Computed values

[PBE0@PBE] YTeCl (space group P63mc), on the lattice of BiTeCl: calculated direct band gap = 3.793 eV
[HSE06] cubic CaTiO3 (space group Pm-3m): calculated direct band gap = 3.717 eV; vs experimental value: CaTiO3 (orthorhombic perovskite, Pnma): smallest direct gap 3.5 eV (Gamma-Gamma, approximate)
[HSE06@PBE] β-quartz germanium oxide, pressurized to 3 GPa: calculated direct band gap = 5.326 eV; vs experimental value: GeO2 (rutile, P42/mnm) at ambient pressure: band gap 4.68 eV (10 K, optical absorption)
[GW (G₀W₀@PBE)] rhombohedral caesium germanium iodide: calculated direct band gap = 1.122 eV; vs experimental value: band gap 1.74 eV (300 K, band-edge photoluminescence peak)
[HSE06@PBE] ordered Mg0.5Cd0.5Cl2, two-dimensional (2D) nanosheet, isotropic in-plane strain of -0.75%: calculated direct band gap = 5.793 eV
[GFN1-xTB (tight binding)] ordered Sn0.1Ge0.2Si0.7 (space group R3m, #160), under biaxial strain of +2.25% in the (0001) plane, other dimensions fixed (remark: doubtful: the gap is so narrow that the bands may be crossed or inverted): calculated direct band gap = 0.542 eV
[PBEsol] BiInCs2F6 (space group Fm-3m, #225): calculated direct band gap = 1.746 eV
[HSE06@PBE] Ta2O5 (space group Cmmm), started as Cmmm: calculated direct band gap = 4.597 eV; vs experimental value: Ta2O5 (Amm2): band gap 4.0 eV (powder, diffuse reflectance)
[HSE06@PBE] GaInSSe (space group P3m1, #156), under biaxial strain of +2.4% in the (0001) plane: calculated direct band gap = 0.487 eV
[HSE06@PBE] Hf3SiO8 (space group Immm, #71), -1.6% [010] uniaxial strain: calculated direct band gap = 4.602 eV
[WC] SnPS3 (space group P21/c): calculated direct band gap = 1.814 eV
[HSE06] wurtzite boron nitride: calculated direct band gap = 9.895 eV; vs experimental value: BN (hexagonal (layered), P63/mmc): smallest direct gap 6.42 eV (film, 300 K, photocurrent excitation spectroscopy)
[PBE] AlInSbAs (space group Pmm2, #25) (remark: doubtful: the gap is so narrow that the bands may be crossed or inverted): calculated direct band gap = 0.038 eV
[PBE0@PBE] Ga3PAs2 (space group Cc), +0.75% biaxial strain in the (010) plane: calculated direct band gap = 2.214 eV
[HSE06] elemental selenium (space group P3_121, #152), -1% [0001] uniaxial strain: calculated direct band gap = 1.189 eV; vs experimental value: unstrained Se (P3221): smallest direct gap 1.95 eV (at an unstated temperature)
[LDA] ordered Ga0.25Sc0.75N (space group Pmm2, #25), pressurized to 2 GPa: calculated direct band gap = 1.292 eV